DFT results

r2SCAN gives CaScMg6B4 [P3m1] an atomic volume of 16.8 Å³/atom.
r2SCAN gives LiAsF6 [R-3] an atomic volume of 11.5 Å³/atom.
When InTe (Fm-3m) is measured, the volume is 29.22 Å³/atom (diffraction). r2SCAN+rVV10 predicts that trigonal indium monotelluride [P-3m1] has an atomic volume of 35.7 Å³/atom.
r2SCAN gives K2CdSnS4 [C2] an atomic volume of 28.7 Å³/atom.
r2SCAN gives MgZn4As3Br [P63mc] an atomic volume of 22.1 Å³/atom.
r2SCAN gives trigonal Na20Sr6P3 [P-3] an atomic volume of 39.7 Å³/atom.
Measurements on HoCrO4 (I41/a) find a volume of 11.74 Å³/atom (diffraction). r2SCAN predicts that tetragonal holmium chromate [I41/a] has an atomic volume of 11.5 Å³/atom.
r2SCAN predicts that Ti2GeN [P63/mmc] has an atomic volume of 12.8 Å³/atom.
r2SCAN gives orthorhombic NiSiSe [Pca21] an atomic volume of 15.4 Å³/atom.
r2SCAN predicts that trigonal KSn2H [P3m1] has an atomic volume of 28.7 Å³/atom.
r2SCAN+rVV10 gives tetragonal Li4S [I41/amd] an atomic volume of 18.2 Å³/atom.
r2SCAN gives tetragonal Si8BSb [I-4] an atomic volume of 19.4 Å³/atom.
r2SCAN gives cubic Nb6SnSb [Pm-3] an atomic volume of 18.5 Å³/atom.
PBE predicts that tetragonal CaPd2Ga2 [I4/mmm] has an atomic volume of 19.3 Å³/atom.
r2SCAN+rVV10 predicts that orthorhombic LiTi2N3 [Cmcm] has an atomic volume of 11.0 Å³/atom.
r2SCAN+rVV10 gives cubic Ca3SnN [Pm-3m] an atomic volume of 23.1 Å³/atom.